Calculated properties

formula  space group  case  method  remark  result  expt.
Ag2HgSiS3Te(010)  #8  7.9 Å slab  vdW-DF3-opt1  -  electron affinity 4.58 eV  -
Mg2RhAl3  R-3m  Ru substituting for Rh, 1 in 4  optB86b-vdW  -  electronic DOS in a window of about ±0.4 eV centered on the Fermi energy 0.362 states/eV per atom  -
EuAgSeF  -  thin film exposing the (101) face, slab thickness of about 11 Å  GGA-PBEsol  -  net magnetization 1.74 μB per atom  -
BiNbO4  #2  beryllium atom occupying a bismuth lattice site (BeBi) (6-fold site), 1/4 substitution  r²SCAN  doubtful  theoretical largest eigenvalue gap in the neighborhood of the Fermi level 2.256 eV  BiNbO4 (P-1): optical gap = 3.36 eV (at an unstated temperature, by diffuse reflectance, on a polycrystal)